DFT results

Compound	Space group	Case	Theory	Result	measured
SnSi₂Ge₃	P3m1	Ta_Sn center, 1 of 4 replaced	DFT-PBE	lattice constant a 4.045 Å; lattice constant c 10.22 Å; mean distance from the doped site to its 4 nearest neighbours 2.530 Å; change in volume per atom -1.642 %	-
sodalite-type Ca₄Al₆O₁₃	-	N_O center (4-fold site), 1 of 26 replaced	DFT-PBE	lattice constant a 8.903 Å; mean distance from the doped site to its 4 nearest neighbours 2.445 Å; change in volume per atom 0.993 %	-
VPtS₄	P3̄m1	Fe_Pt center, 1 of 4 replaced	r2SCAN+rVV10	lattice constant a 3.401 Å; lattice constant c 10.85 Å; mean distance from the doped site to its 6 nearest neighbours 2.281 Å; change in volume per atom -1.884 %	-
hexagonal WC	P-6m2	-	DFT-PBE	lattice constant a 2.920 Å; lattice constant c 2.846 Å; density 15.47 g/cm³; mean distance to the nearest neighbour 2.206 Å; shortest distance between two atoms 2.206 Å	a = 2.906, c = 2.839 Å (α, hexagonal), density = 15.7 g/cm³ (pore-free)
Ge2SbGaTe5	P3m1	-	rev-vdW-DF2	lattice constant a 4.200 Å; lattice constant c 16.66 Å	-
sulvanite-type Cu3TaS4	P-43m	Cl substituting for S, 1 in 16	DFT-PBEsol	lattice constant a 5.426 Å; mean distance from the doped site to its 4 nearest neighbours 2.641 Å; change in volume per atom 0.621 %	-
CdZnO₂	P4̄m2	Mg_Zn center, 1 of 8 replaced	DFT-PBEsol	lattice constant a 3.356 Å; lattice constant c 4.893 Å; mean distance from the doped site to its 4 nearest neighbours 1.984 Å; change in volume per atom 0.097 %	-
baddeleyite-type NbNO	P2₁/c	-	DFT-PBEsol	lattice constant a 4.952 Å; lattice constant b 5.018 Å; lattice constant c 5.167 Å; β of the conventional cell 99.94 °	a = 4.97, b = 5.033, c = 5.193 Å (298 K, X-ray diffraction, on the paper's own axes)
Rb₄VS₄	P4̄3m	-	DFT-PBE	lattice constant a 6.707 Å	-
AuCuSn₂	R3	-	DFT (r2SCAN)	lattice constant a 7.402 Å; lattice constant c 15.83 Å; density 9.906 g/cm³; mean distance to the nearest neighbour 2.651 Å; mean distance from Au to its 8 nearest neighbours 2.794 Å	-
Zn₄S₃Se	Amm2	-	DFT-PBEsol	lattice constant a 3.838 Å; lattice constant b 7.680 Å; lattice constant c 10.86 Å; density 4.532 g/cm³; mean distance to the nearest neighbour 2.334 Å; mean distance from S to its 4 nearest neighbours 2.332 Å	-
GeHf₂O₆	C222	N_O center (next to 2 Hf), with 16.7% nitrogen	DFT-PBE	lattice constant a 6.095 Å; lattice constant b 10.18 Å; lattice constant c 6.596 Å; mean distance from the doped site to its 2 nearest neighbours 2.028 Å; change in volume per atom 2.536 %	-
Si₅C₃	Pm	-	DFT-PBEsol	lattice constant a 5.734 Å; lattice constant b 3.114 Å; lattice constant c 5.913 Å	-
Nb3CN2	Amm2	V substituting for Nb (next to 6 N), 16.7% V	DFT (r2SCAN)	lattice constant a 2.829 Å; lattice constant b 2.960 Å; lattice constant c 15.35 Å; mean distance from the doped site to its 6 nearest neighbours 2.184 Å; change in volume per atom -3.163 %	-
Bi₆TeSe₅	P3m1	Cl_Se center (site 4 of 5), 1 of 15 replaced	PBE+D3(BJ)	lattice constant a 4.281 Å; lattice constant c 22.67 Å; mean distance from the doped site to its 3 nearest neighbours 2.947 Å; change in volume per atom 0.645 %	-
In₂SeS	P6₃mc	-	PBE+D3(BJ)	lattice constant a 3.955 Å; lattice constant c 16.49 Å; density 5.065 g/cm³; mean distance to the nearest neighbour 2.598 Å; mean spacing of the layers 8.246 Å	-
Ru₂RhNiAl₄	Pmm2	-	DFT (r2SCAN)	lattice constant a 3.009 Å; lattice constant b 4.132 Å; lattice constant c 8.297 Å	-
MgZn4O5	R3m	-	DFT-PBE	lattice constant a 3.272 Å; lattice constant c 39.96 Å	-
Li2ZnOSe	P4/mmm	Mn substituting for Li, 1 in 16	DFT-PBE	lattice constant a 3.975 Å; lattice constant c 4.163 Å; mean distance from the doped site to its 2 nearest neighbours 2.015 Å; change in volume per atom 2.222 %	-
zinc-blende TaC	-	-	DFT-PBE	lattice constant a 4.833 Å; density 11.36 g/cm³; mean distance to the nearest neighbour 2.093 Å; mean distance from Ta to its 4 nearest neighbours 2.093 Å	TaC (rock-salt (B1), Fm-3m): density = 14.53 g/cm³ (X-ray diffraction)
Hg2STe	R3m	-	DFT-PBEsol	lattice constant a 4.383 Å; lattice constant c 21.57 Å; density 7.783 g/cm³; mean distance to the nearest neighbour 2.616 Å; shortest distance between two atoms 2.531 Å	-
CuAu-type NiPt	-	-	DFT-PBE	lattice constant a 2.721 Å; lattice constant c 3.623 Å	-
AgCu₂Sn	Cmcm	-	DFT-PBEsol	lattice constant a 5.834 Å; lattice constant b 9.572 Å; lattice constant c 4.390 Å; density 9.583 g/cm³; mean distance to the nearest neighbour 2.678 Å; shortest distance between two atoms 2.662 Å	-
Mg₂HgS₂Se	P3m1	Sb_Se center, 1 of 4 replaced	DFT-PBEsol	lattice constant a 4.103 Å; lattice constant c 10.23 Å; mean distance from the doped site to its 4 nearest neighbours 2.707 Å; change in volume per atom 0.951 %	-